First-principles data

| Compound | Space group | System | Theory | Theoretical band-gap energy [eV] | experimental value |
|---|---|---|---|---|---|
| HfTiGe2Si2 | F222 | (110) surface, 8.7 Å film | PBE | 0.00 | - |
| tetragonal Ga$_3$As$_2$Bi (100) surface | I-4m2, #119 | d$_{slab}$ = 4.2 Å | PBE | 0.57 | - |
| monoclinic GeSi$_5$ | C2/m, #12 | - | RPBE | 0.64 | - |
| AlIn2GaP3As | P1 | - | PBE0@PBE | 2.34 | - |
| tetragonal thallium monoselenide (TlSe) | I4/mcm, #140 | (101) surface, d$_{slab}$ = 5.2 Å | LDA | 0.63 | bulk TlSe (tetragonal, I4/mcm): band gap 0.73 eV (single crystal, indirect, optical absorption) |
| B2 TiZn | Pm-3m | (110) surface, 13.2 Å film | PBE | 0.00 | - |
| cubic indium(III) nitride (110) surface | - | d$_{slab}$ = 8.8 Å | LDA | 0.52 | bulk InN (zincblende, F-43m): band gap 0.61 eV (direct) |
| orthorhombic ordered ZnSe$_{0.5}$S$_{0.5}$ | Pmn2$_1$, #31 | - | GLLB-SC | 2.84 | - |
| 3C-carborundum | F-43m, #216 | - | GW (G0W0 from PBE) | 2.24 | band gap 2.3 eV (β, sphalerite, 298 K) |
| monoclinic Co$_4$Fe (100) surface | C2/m, #12 | d$_{slab}$ = 3.6 Å | PBEsol | 0.00 | - |
| TiGeSi | C2/c | - | PW91 | 0.00 | - |
| trigonal ordered InSe$_{0.5}$S$_{0.5}$ | P3m1, #156 | - | HSE06@PBE | 1.19 | - |
| 3C-gallium(III) phosphide (110) surface | - | d$_{slab}$ = 3.9 Å | PBEsol | 1.76 | bulk GaP (F-43m): band gap 2.24 eV (300 K) |
| LiMnAsO4 | I-4 | - | PBE | 1.33 | - |
| tetragonal PtRuNb$_2$ (110) surface | P4/mmm, #123 | d$_{slab}$ = 4.0 Å | r²SCAN | 0.00 | - |
| orthorhombic VZrP (100) surface | Pnma, #62 | d$_{slab}$ = 6.6 Å | revPBE | 0.00 | - |
| monoclinic NiPtRu$_2$ (010) surface | Cm, #8 | d$_{slab}$ = 4.0 Å | PBEsol | 0.00 | - |
| rhombohedral NiPd (11-20) surface | R-3m, #166 | d$_{slab}$ = 6.6 Å | PBE | 0.00 | - |
| monoclinic TiHf$_2$S$_6$ | C2/m, #12 | freestanding sheet, 1L nanosheet | PBE+D3(BJ) | 0.56 | - |
| monoclinic ordered GeS$_{0.5}$Se$_{0.5}$ | P2$_1$/m, #11 | freestanding sheet, 1L nanosheet | vdW-DF-cx | 1.32 | bulk GeS0.5Se0.5 (alloy, Pnma): band gap 1.28 eV (optical absorption) |
| monoclinic BiSbSe$_2$Te | Cm, #8 | - | PBE+D3(BJ) | 0.37 | BiSbSe2Te (tetradymite solid solution, R-3m): band gap 0.3 eV (77 K, scanning tunneling spectroscopy) |
| rhombohedral GeBiSbSe$_4$ | R3m, #160 | - | LDA (VWN) | 0.28 | - |
| rhombohedral sodium bismuth disulfide (NaBiS$_2$) | R-3m, #166 | (11-20) surface, d$_{slab}$ = 4.0 Å | LDA | 2.22 | NaBiS2 (alloy, Fm-3m): band gap 1.4 eV (nanostructure, optical absorption) |
| trigonal InScYN$_3$ | P3m1, #156 | - | PBE0 | 2.93 | - |
| TaNbN2 | Cmc21 | (110) surface, 4.1 Å film | PBEsol | 0.00 | - |
| ScCuO2 | C2/m | - | r²SCAN | 2.47 | ScCuO2 (phase not stated): optical gap 3.3 eV |
| orthorhombic Mg$_6$SiSn$_2$ (001) surface | Immm, #71 | d$_{slab}$ = 21.0 Å | HSE06 | 0.47 | - |
| hexagonal ordered FeSn$_{0.5}$Si$_{0.5}$ | P-6m2, #187 | - | LDA | 0.00 | - |
| monoclinic LiAsSe$_2$ | Cc, #9 | - | r²SCAN | 0.92 | band gap 1.06 eV (powder) |
| rock-salt RbF | Fm-3m | (001) surface, 14.4 Å film | HSE06@PBE | 6.76 | bulk RbF (Fm-3m): band gap 10.0 eV (approximate value) |
| cubic boron monophosphide (110) surface | - | d$_{slab}$ = 6.4 Å | HSE06@PBE | 1.43 | bulk BP (adamantine, F-43m): band gap 2.0 eV (300 K) |
| tetragonal lithium gallium oxide (LiGaO$_2$) | P4$_1$2$_1$2, #92 | (001) surface, d$_{slab}$ = 4.8 Å | PBEsol | 2.60 | bulk LiGaO2 (Pna21): band gap 5.2 eV |